{"compound": "HoCd₃Pb", "space_group": "Imma", "method": "r²SCAN", "mean atomic volume [Å3/atom]": 24.1}
{"compound": "CuIn5Se8", "space_group": "P-42m", "method": "r²SCAN", "modulus of rigidity (G) [GPa]": 18, "Young's modulus (Y) [GPa]": 45}
{"compound": "(101̄4) LiSbTe₂ surface", "space_group": "R3̄m", "method": "r2SCAN+rVV10", "E_surf [J/m^2]": 0.33}
{"compound": "V₇Pt", "space_group": "Im3̄m", "method": "r²SCAN", "E_form [eV per atom]": -0.25}
{"compound": "La₅IrSe₄", "space_group": "I4/m", "method": "r²SCAN", "crystal density [g cm⁻³]": 6.96, "decomposition energy ΔEd (compound minus competing phases) [meV per atom]": 10, "cohesive energy [eV per atom]": 5.66, "electronic density of states at the Fermi level N(EF) [per eV per atom]": 0.88}
{"compound": "SbTeI", "space_group": "C2/m", "measured": "SbTeI (orthorhombic): density = 5.96 g/cm³ (X-ray density)", "method": "rev-vdW-DF2", "crystal density [g cm⁻³]": 5.87, "decomposition energy ΔEd (compound minus competing phases) [meV per atom]": 10}
{"compound": "(101) orthorhombic NiSe₂ surface", "system": "spin-unpolarized", "method": "PBEsol", "E_vac − EF [eV]": 4.95}
{"compound": "(102) Zn₂TeS surface", "space_group": "I4̄2d", "method": "r2SCAN+rVV10", "E_surf [J/m^2]": 0.52}
{"compound": "LaPdZnSi2", "space_group": "I-4m2", "system": "(114) surface", "method": "r²SCAN", "E_surf [J/m^2]": 1.38}
{"compound": "Nd₃BiO₄Cl₄", "space_group": "Pmm2", "method": "HSE06", "remark": "4f levels left out", "computed smallest valence-to-conduction band separation at the same k-point [eV]": 5.06}
{"compound": "Ta5Nb5Mo2", "space_group": "C2/m", "method": "r2SCAN, with independent particles", "Im(ñ) of the film at 193 nm": 3.07, "film RI at 193 nm": 1.06, "thickness needed to block 193 nm light to OD 3 [nm]": 36}
{"compound": "RbInW₂O₈", "space_group": "P3̄m1", "method": "r²SCAN", "bulk modulus K [GPa]": 32}
{"compound": "γ-In₂Se₃", "method": "strained cells' stresses (r2SCAN+rVV10)", "longitudinal elastic modulus (AMSET input) [GPa]": 46}
{"compound": "V₂RhC", "space_group": "P6₃/mmc", "method": "phonons alone in r2SCAN, at 300 K", "electronic mean free path ℓ at T = 300 K from r²SCAN, with any spin–orbit coupling correction included [nm]": 4.7, "phonon-limited electrical resistivity at 300 K [μΩ·cm]": 23.42}
{"compound": "perovskite LaZrO₂N", "method": "perturbation theory (r2SCAN)", "ion-clamped dielectric constant passed to AMSET": 6.3}
{"compound": "PtSnSe", "space_group": "P2₁3", "method": "strained cells' levels (r2SCAN, without spin-orbit coupling)", "deformation potential constant for holes [eV]": 2.1}
{"compound": "BaMg₂(PO₄)₂", "space_group": "R3̄", "method": "r²SCAN", "E_form [eV per atom]": -2.97}
{"compound": "Al₂GeS", "space_group": "I4̄2d", "method": "r2SCANh", "remark": "without LO-TO splitting", "highest optical phonon frequency at Γ [cm^-1]": 405}
{"compound": "monoclinic Bi₂O₃", "measured": "band gap = 2.84 eV (α, powder); Bi2O3 (β, tetragonal, P-421c): band gap = 2.58 eV", "method": "HSE06", "computed smallest valence-to-conduction band separation at the same k-point [eV]": 3.51, "computed Eg^SOC [eV]": 2.98}
{"compound": "ZrGeTe4", "space_group": "Cmc21", "measured": "optical gap = 0.5 eV (roughly, an indirect gap, at room temperature, from a Tauc plot, on bulk flakes)", "method": "HSE06+D3", "computed energy gap [eV]": 0.56}
{"compound": "Nd₃CuGa₃", "space_group": "C2/m", "method": "r²SCAN", "r2SCAN plasma frequency [eV]": 2.15, "300 K resistivity of 8-nm-wide square nanowires calculated with the r²SCAN functional [μΩ·cm]": 133.1, "phonon-limited electrical resistivity at 77 K from the Ziman formula [μΩ·cm]": 29.81, "electron transport lifetime τtr at 300 K (Drude model, r2SCAN) [fs]": 7.4, "phonon-limited temperature coefficient of resistivity α (r2SCAN, 300 K) [% per K]": 0.345, "ratio of the largest to the smallest principal resistivity calculated with r2SCAN": 2.03}
{"compound": "Sr₂SiO₃Cl₂", "space_group": "I4/m", "method": "r²SCAN", "LTC in the direction of easiest heat flow at 300 K from the phonon Boltzmann equation at the r2SCAN level [W/m-K]": 1.08, "increase in κL from natural abundance to isotopically pure at 300 K in r2SCAN [%]": 0.6}
{"compound": "La2Bi4O9", "space_group": "C2", "method": "r2SCANh", "static relative permittivity": 37.0}
{"compound": "GaGeO3", "space_group": "P-31m", "system": "temperature: 300", "method": "PBEsol", "κ_lat,c (300 K, BTE, PBEsol) [W/m-K]": 17.71}
{"compound": "AgZnGaTe3", "space_group": "I-42d", "method": "r²SCAN", "magnetic moment per atom [μ_B/atom]": 0.00}
{"compound": "Zr₄ON", "space_group": "I4₁md", "method": "r2SCAN, with independent particles", "Im(ñ) of the film at 365 nm": 2.39, "film RI at 365 nm": 2.28}
{"compound": "Nd2Mg7", "space_group": "R-3m", "method": "phonons alone in r2SCAN, at 300 K", "electron mean free path λ at 300 K (r2SCAN) [nm]": 3.2}
{"compound": "MgCoZn", "space_group": "Imma", "method": "r2SCAN+DMFT at 600 K with a fixed double counting, paramagnetic, with an assumed rate for phonons", "remark": "with mostly assumed scattering", "dc resistivity ρ at T = 600 K (DMFT) [μΩ·cm]": 54.9}
{"compound": "Mg5Ta3N8", "space_group": "R-3m", "method": "r²SCAN", "spin polarization of the current (negative for minority spin) [%]": 0.00, "minimum plasma frequency over all directions [eV]": 2.69, "free-carrier plasma frequency along the direction where it is highest [eV]": 3.59, "resistivity scaling figure of merit ρ0 × λ [10⁻¹⁶ Ω m²]": 24.2, "best-axis ρλ product [10⁻¹⁶ Ω m²]": 21.5, "ρλ figure of merit along the least favorable axis [10⁻¹⁶ Ω m²]": 32.4}
{"compound": "Fe3Si2O8", "space_group": "P21/c", "method": "Boltzmann equation in r2SCAN", "remark": "without scattering by spins", "ratio of maximum to minimum directional lattice thermal conductivity at 300 K from the Boltzmann transport equation with the r2SCAN functional": 1.56, "smallest principal value of the lattice thermal conductivity tensor at 300 K from the Boltzmann transport equation with r²SCAN [W/m-K]": 4.22, "r2SCAN direction-averaged lattice thermal conductivity κL at 300 K [W/m-K]": 5.64}
{"compound": "Ag₂CdSnTe₄", "space_group": "I4̄", "system": "temperature: 600, bands: hse06, carriers: electrons, doping: 19", "method": "strained cells' levels (r2SCAN, without spin-orbit coupling)", "conduction-band deformation potential [eV]": 4.7}
{"compound": "Sc2V4O9", "space_group": "P-3c1", "method": "r²SCAN", "largest atomic magnetic moment [Bohr magnetons]": 1.46, "saturation magnetisation μ_0M_s [T]": 0.00, "ferromagnetic stabilization energy relative to the lowest competing magnetic order [meV per magnetic atom]": -18}